crystal  space group  system  method  remark  result  experimental value
magnesium orthotitanate (Mg2TiO4)  Pnma  -  r2SCAN  -  shear modulus 58 GPa; Young's modulus 150 GPa  -
Cd2CuTlS4  Pmn21  -  r²SCAN+rVV10  -  density 5.50 g/cm³; energy above competing phases 20 meV/atom; cohesive energy 3.21 eV/atom  -
PtZn2O4  Cmm2  -  HSE06  -  magnetic moment 0.00 μB/atom  -
palladium dioxide (PdO2)  P63mc  -  r2SCAN  -  shear modulus 41 GPa; Young's modulus 100 GPa  -
bismuth triborate (BiB3O6)  Pca21  -  HSE06  -  volume 8.8 Å³/atom  BiB3O6 (C2): volume = 11.13 Å³/atom (diffraction)
TaScC2  Pnma  -  r2SCAN  -  formation energy -0.58 eV/atom  -
Lu2ZnSe4  Fd-3m  -  HSE06  -  theoretical band gap 1.11 eV  -
Ga3InSb3As(10-10)  P63mc  -  r2SCAN  -  ionization potential 4.69 eV  -
Ta5K2N8  P2/m  -  r2SCAN  -  shear modulus 115 GPa; Young's modulus 285 GPa  -
Pd9Ni3Ti4  Amm2  -  r2SCAN  -  density 9.85 g/cm³; energy above competing phases 32 meV/atom; cohesive energy 4.93 eV/atom; states at Fermi level 0.26 per eV per atom  -
chromium diselenide (CrSe2)  Fd-3m  -  r²SCAN+rVV10  -  shear modulus 14 GPa; Young's modulus 38 GPa  -
ε-indium monoselenide(0001)  -  -  r²SCAN+rVV10  -  surface energy 0.13 J/m2  -
TlAs  F-43m  -  r²SCAN+rVV10  -  formation energy 0.09 eV/atom  -
OsAsP  P212121  -  r2SCAN  -  volume 15.9 Å³/atom  -
mercury(II) metavanadate (HgV2O6)  Ccce  -  r²SCAN+rVV10  -  magnetic moment 0.00 μB/atom  -
In17PaMo2TcO36  P1  carriers: electrons  HSE06  without spin-orbit coupling  electron mass in HSE06, in the lightest direction 6.01 mₑ; electron mass in HSE06, in the heaviest direction 10.57 mₑ; assured density-of-states mass of the electrons in HSE06 4.69 mₑ; complexity factor of the electrons in HSE06 0.6; assured complexity factor of the electrons in HSE06 0.6; least vertical distance from the electrons' band to the next, near its edge, in HSE06 0.04 eV  -
ScCsTe2  R-3m  -  r²SCAN+rVV10  -  theoretical least direct gap 1.65 eV  -
ZrAlF7(1 1 -2)  P21/c  -  r2SCAN  -  adsorption energy of CO by the try's functional -0.67 eV  -
Al8Th3La  Pmmn  -  r2SCAN  -  formation energy -0.49 eV/atom  -
pyrochlore lanthanum cerate(1 1 1)  -  -  r²SCAN+rVV10  may be polar  surface energy 1.27 J/m2  -
sodalite-type tetracalcium trialuminate  -  -  r²SCAN+rVV10  -  bulk modulus 103 GPa  -
SnPd2Mg(1 1 4)  I4/mmm  slab: large  BEEF-vdW, on RPBE's structures  -  adsorption energy of H by BEEF-vdW -0.07 eV; adsorption energy of CO by BEEF-vdW -0.64 eV; adsorption energy of H less that of CO by BEEF-vdW 0.57 eV  -
W4NiS8  P-3m1  -  r2SCAN  -  volume 17.5 Å³/atom  -
K2Li4SrGe8Si16P24  P4/m  -  r2SCAN  -  formation energy -0.30 eV/atom  -